alpha-NaFeO2-type NaInO2: calculated and measured properties

Lattice constant a: calculated: PBE 3.287 Å | measured: 3.235 Å (rhombohedral delafossite, hexagonal setting)
Band gap: calculated: PBE+D3 1.88 eV; PBE 1.91 eV; LDA 2.15 eV; MS2 2.08 eV; HSE06@PBE 3.25 eV; PBEsol 1.82 eV | measured: 3.9 eV (powder); 3.85 eV (optical gap, from a Tauc plot, at an unstated temperature, by diffuse reflectance, on a powder)
Lattice constant c: calculated: PBE 16.66 Å | measured: 16.35 Å (CsCl2I type)